Simulation summary

With SG4, we obtain for tetragonal YRe4Si2(001) [P4_2/mnm, no. 136] (slab thickness = 6.2 Å) a density of states within about 0.2 eV of the Fermi energy of 0.724 states/eV per atom.
As measured, bulk BiSeBr (Pnma) has a band gap of 1.5 eV (experimental value quoted from Springer Materials). Calculations on a two-dimensional crystal of hexagonal bismuth selenide bromide [P6_3mc, no. 186] (1-layer-thick film) with HSE06+D3 yield a computed E_gap of 2.24 eV.
Calculations on a (001)-oriented surface of orthorhombic barium chromate(VI) [Cmcm, no. 63] (slab thickness = 4.0 Å) with DFT (PBEsol) yield a CBM depth below vacuum of 3.87 eV.
Calculations on a cadmium dopant on a copper site (Cd_Cu) in tetragonal Ca2CuN2 [I4/mmm, no. 139] (substitution level 1/9) with r2SCAN+SOC yield a density of states within about 0.4 eV of the Fermi energy of 0.566 states/eV per atom.
Calculations on a neutral native chlorine interstitial (Cl_i) in trigonal KLiPdCl6 [P312, no. 149] (27-atom supercell, elemental reference states) with mBEEF (remark: doubtful: it includes the strain energy of another functional's geometry) yield a defect formation energy of 1.06 eV.
With HSE06 hybrid DFT, we obtain for Mg10Zn2Sc [P-1] (far pair) a density of states within about 0.4 eV of the Fermi energy of 0.336 states/eV per atom.
Calculations on a silver dopant on an aluminum site (Ag_Al) (4-fold site) in mullite-type Bi2Al4O9 (substitution level 1/8) with r2SCAN meta-GGA yield an energy of substitution of 9.99 eV.
With HISS, we obtain for tetragonal PdNi4 [I4/mmm, no. 139] a density of states within about 0.2 eV of the Fermi energy of 0.486 states/eV per atom, a spin polarisation of the electronic states near the Fermi level of -55.63 % and a largest single-site spin moment (m_max) of 1.104 μ_B.
With r2SCAN meta-GGA, we obtain for a neutral Ni vacancy (site 1 of 2) in MnNi6Zn [P4/mmm] (32-atom cell, from the pure elements) a defect formation energy of 1.67 eV.
Calculations on a germanium dopant on a tin site (Ge_Sn) in D019 Ti3Sn [P6_3/mmc, no. 194] (substitution level 1/6) with PET-OMAD-S (machine-learned potential) yield an energy of substitution of -0.35 eV.
Calculations on a nickel dopant on a cobalt site (Ni_Co) in monoclinic Pb2CoTeO6 [C2/m, no. 12] (substitution level 1/4) with PBEsol+DMFT yield a largest long-lived d-shell local moment in the paramagnetic state of 2.858 μ_B and a maximum instantaneous local moment of a d shell of 2.886 μ_B.
With HSE06 hybrid DFT, we obtain for the (11-20) surface of V4AuSiC2 [P-6m2] (4.4 Å film) a computed E_gap of 0.00 eV.